DFT results

| Crystal | Space group | Case | expt. | Functional | Result |
|---|---|---|---|---|---|
| monoclinic arsenic(III) selenide | C2/m, monoclinic | -1% (100) biaxial strain | - | PET-OMat-S+D3(BJ) (machine-learned potential) | energy relative to the unstrained cell 1.314 meV/atom; mean in-plane stress, positive in tension -0.932 GPa |
| hexagonal tungsten(IV) sulfide | P6₃/mmc, hexagonal | +2.4% (0001) biaxial strain | WS2 (layered van der Waals crystal, P63/mmc): band gap = 1.4 eV (300 K, ionic liquid-gated ambipolar transistor transfer curves) | PBEsol0 | theoretical band gap 1.94 eV |